DFT results

OFR2 run on chalcopyrite CuFeS₂ finished: lattice constant a = 5.210 Å, lattice constant c = 10.257 Å [observed: a = 5.299, c = 10.434 Å (chalcopyrite)]
HSE06 run on Cs4Ge(P2Se6)2 in Pca21 (remark: it relaxed far from the starting structure) finished: lattice constant a = 15.272 Å, lattice constant b = 7.841 Å, lattice constant c = 25.235 Å [observed: a = 14.327, b = 7.62, c = 24.63 Å (293 K, diffraction, on the paper's own axes)]